formula  space group  case  observed  method  remark  result
vacancy-ordered double perovskite cesium zirconium bromide  -  -  a = 10.91 Å (K2PtCl6 type)  DFT-r2SCAN  -  a-axis lattice constant 10.99 angstrom; ρ 4.183 g/cm³; mean NN distance 2.916 angstrom
titanium molybdenum aluminum carbide (TiMo<sub>5</sub>Al<sub>2</sub>C<sub>4</sub>)  No. 156  -  -  PET-OMAD-S (machine-learned potential)  -  minimum optical phonon frequency ω<sub>min</sub> at the Γ point (imaginary modes negative) 60.34 cm^-1
intermetallic Zn<sub>4</sub>AuCu  No. 123  -  -  PET-MAD-S 1.6 (machine-learned potential)  -  K<sub>0</sub> 103 GPa
intermetallic SrCuGa  No. 129  with the lattice vectors of SrRhGa  -  HISS  -  calculated energy gap 0.00 eV
wurtzite indium(III) antimonide  No. 186  -  InSb (F-43m): volume 34.12 Å³/atom (diffraction)  HSE12  -  average volume per atom 34.7 A^3/atom
TiV2Sb  P42/mmc  -  -  DFT-PBEsol  -  heat of formation -0.29 eV per atom
magnesium cadmium mercury telluride (MgCdHg<sub>4</sub>Te<sub>6</sub>)  No. 156  (0001) in-plane biaxial strain of +1.5%  -  DFT-HSE06  -  calculated energy gap 0.36 eV
intermetallic Ti<sub>6</sub>Mn<sub>3</sub>Al<sub>2</sub>Tl  No. 65  -  -  DFT-HSE06  -  calculated energy gap 0.00 eV
ScAl2N3  I-4m2  -2.25% uniaxial strain along [100]  -  DFT-r2SCAN  -  average volume per atom 11.6 A^3/atom
intermetallic Ti<sub>3</sub>Mo<sub>3</sub>AgAl  No. 146  -  -  PET-MAD-S 1.6 (machine-learned potential)  -  K<sub>0</sub> 156 GPa
intermetallic TaCuAg  No. 129  -  -  DFT-r2SCAN  -  calculated energy gap 0.00 eV
intermetallic Ta<sub>7</sub>Cr  No. 65  -  -  DFT-PBEsol  without LO-TO splitting  highest optical phonon frequency at Γ 210 cm^-1
GaAl4Sb5  I-4m2  -  -  DFT-r2SCAN  -  heat of formation -0.26 eV per atom
ZrV2S2Se4  C2  -  -  r2SCAN+rVV10  -  minimum optical phonon frequency ω<sub>min</sub> at the Γ point (imaginary modes negative) 86.88 cm^-1
barium strontium osmium hydride (BaSrOsH<sub>6</sub>)  No. 216  -  -  r2SCAN+D3(BJ)-ATM  -  average volume per atom 13.3 A^3/atom
cadmium hafnium nitride (CdHf<sub>3</sub>N<sub>4</sub>)  No. 221  -  -  DFT-PBEsol  -  ρ 12.42 g/cm³; mean NN distance 2.274 angstrom; a-axis lattice constant 4.549 angstrom; avg. NN distance at the Cd site (6 neighbors) 2.274 angstrom
Au<sub>3</sub>TaSSe<sub>3</sub>  No. 160  -  -  DFT-r2SCAN  -  minimum optical phonon frequency ω<sub>min</sub> at the Γ point (imaginary modes negative) 23.02 cm^-1
Fr<sub>6</sub>H<sub>2</sub>BrCl<sub>3</sub>  No. 8  +3% biaxial strain in (100), no Poisson relaxation  -  DFT-r2SCAN  -  calculated direct gap E<sub>g</sub>,dir 2.981 eV
zinc silicon nitride  No. 166  -  -  DFT-HSE06  -  calculated direct gap E<sub>g</sub>,dir 4.383 eV; harmonic average of the effective mass of holes over crystal directions 0.631 mₑ
Al<sub>4</sub>NP<sub>3</sub>  No. 160  -  -  optB88-vdW  -  C<sub>33</sub> 213.6 GPa; C<sub>44</sub> 45.34 GPa; Poisson's ratio from the Hill-averaged bulk and shear moduli 0.283; Vickers hardness (empirical model) 7.194 GPa; longitudinal sound speed in the polycrystalline material 7.990 km s⁻¹; polycrystalline transverse sound velocity 4.398 km s⁻¹
NiAs-type BaO  P63/mmc  -  BaO (rocksalt, Fm-3m): band gap 4.0 eV  PBEsol+D3(BJ)+SOC  -  calculated energy gap 2.36 eV
beryllium cadmium telluride (BeCd<sub>3</sub>Te<sub>4</sub>)  No. 156  -  -  DFT-r2SCAN  -  heat of formation -0.47 eV per atom
indium aluminum oxide (InAlO<sub>3</sub>)  No. 161  -  -  DFT-PBEsol  -  K<sub>0</sub> 181 GPa
Sn3SSe3Te2  P3m1  on the lattice of Pt3SSe3Te2  -  BEEF-vdW  -  electronic density of states near the Fermi level (within about 0.2 eV) 0.306 states/eV per atom
dimolybdenum carbide  No. 164  -  Mo2C (hexagonal, P63/mmc): formation enthalpy -11 kcal/mol  DFT (LDA)  doubtful: it includes the strain energy of another functional's geometry  heat of formation -0.12 eV per atom
MgHf2Ti  P4/mmm  -  -  MACE-MPA-0 (machine-learned potential)  without LO-TO splitting  highest optical phonon frequency at Γ 239 cm^-1
Mo<sub>3</sub>Ge<sub>4</sub>Si<sub>2</sub>  No. 21  -  -  PET-MAD-S 1.6 (machine-learned potential)  -  Voigt–Reuss–Hill shear modulus 128.6 GPa; polycrystalline Young's modulus (Hill) 306.2 GPa; Poisson's ratio from the Hill-averaged bulk and shear moduli 0.191; longitudinal sound speed in the polycrystalline material 6.433 km s⁻¹; polycrystalline transverse sound velocity 3.977 km s⁻¹; θ<sub>D</sub> from elastic constants 536.7 K
intermetallic VIrPd  No. 194  -  -  SevenNet-0 (machine-learned potential)  without LO-TO splitting  highest optical phonon frequency at Γ 210 cm^-1
In<sub>2</sub>NSb  No. 26  -  -  DFT-HSE06  doubtful: it includes the strain energy of another functional's geometry  heat of formation 0.15 eV per atom
SrCdAsI  No. 166  -  -  PET-OMat-S+D3(BJ) (machine-learned potential)  -  Voigt–Reuss–Hill shear modulus 13.50 GPa; polycrystalline Young's modulus (Hill) 34.19 GPa; C<sub>11</sub> 57.26 GPa; C<sub>12</sub> 18.22 GPa; C<sub>13</sub> 11.86 GPa; C<sub>33</sub> 31.84 GPa
CaAsN  No. 11  -  -  PET-OMAD-S (machine-learned potential)  -  heat of formation -0.73 eV per atom
scandium indium gallium nitride (ScIn<sub>3</sub>GaN<sub>5</sub>)  No. 160  -  -  DFT-HSE06  -  calculated direct gap E<sub>g</sub>,dir 1.414 eV